Within HSE, ScZn2In [P4/mmm] (remark: doubtful: it includes the strain energy of another functional's geometry) is found to have a formation energy of -0.32 eV/atom.

Within GGA-PBEsol, RbYTe2 [R3m] is found to have a formation energy of -1.39 eV/atom.

VTa4NbC6 [P-3m1] was studied in r²SCAN+D3(BJ)-ATM, where its formation energy equals -0.70 eV/atom.

BaPd2Ge [R-3m] was studied in GGA-PBEsol, where its formation energy equals -0.66 eV/atom.

SrCuSbF [P4/nmm] was studied in HSE, where its formation energy equals -1.79 eV/atom.

Pb3SnSTe3 [R3m] was studied in PET-MAD-S 1.6 (machine-learned potential), where its formation energy equals -0.49 eV/atom.

Within MS0, Ba2Bi2O2TeS2 [C2/m] (remark: doubtful: it includes the strain energy of another functional's geometry) is found to have a formation energy of -1.55 eV/atom.

Within DFT-LDA, B5NAs4 [Imm2] (remark: doubtful: it includes the strain energy of another functional's geometry) is found to have a formation energy of -0.11 eV/atom.

Within GGA-PBEsol, Ag3SbTe4 [C2/m] is found to have a formation energy of -0.04 eV/atom.

Cs2GeF4Br2 [I4/mmm] was studied in GGA-PBEsol, where its formation energy equals -2.28 eV/atom.

Within GGA-PBEsol, Ti2N (dititanium nitride) [R-3m] is found to have a formation energy of -1.41 eV/atom. In the lab, Ti2N (P42/mnm) shows a formation enthalpy of -397.4 kJ/mol (handbook value quoted as experimental).

Within DFT-LDA, WIn2SbO8 [Cmmm] (remark: doubtful: it includes the strain energy of another functional's geometry) is found to have a formation energy of -2.03 eV/atom.